First-principles data

When substitutional In on the Ge site (site 1 of 3) in Ge3Si3C4 (Imm2) (on 1 of 15 sublattice sites) is calculated with r2SCAN meta-GGA, the a-axis length is 3.265 angstrom, the b is 3.315 angstrom, the lattice constant c is 24.02 angstrom, the mean dopant–neighbour distance over the 4 closest atoms is 2.185 angstrom and the change in cell volume per atom is 1.138 %.
When P substituting for O in Cu2OCl2 (Fddd) (1 in 6) is calculated with r2SCAN meta-GGA, the a-axis length is 7.516 angstrom, the b is 9.994 angstrom, the lattice constant c is 9.873 angstrom, the mean dopant–neighbour distance over the 4 closest atoms is 2.238 angstrom and the change in cell volume per atom is 4.303 %.
When Ca4IrO6 (R-3c) is measured, a = 9.303, c = 11.086 Å (293 K, diffraction). We ran r2SCAN meta-GGA on Ca4IrO6 (calcium iridium oxide) (R-3c) and found that its a-axis length is 9.321 angstrom and its lattice constant c is 11.14 angstrom.
When Ga substituting for Fe in FeSi (Pm-3m) (1 in 16) is calculated with r2SCAN meta-GGA, the a-axis length is 2.749 angstrom, the mean dopant–neighbour distance over the 8 closest atoms is 2.471 angstrom and the change in cell volume per atom is 2.385 %.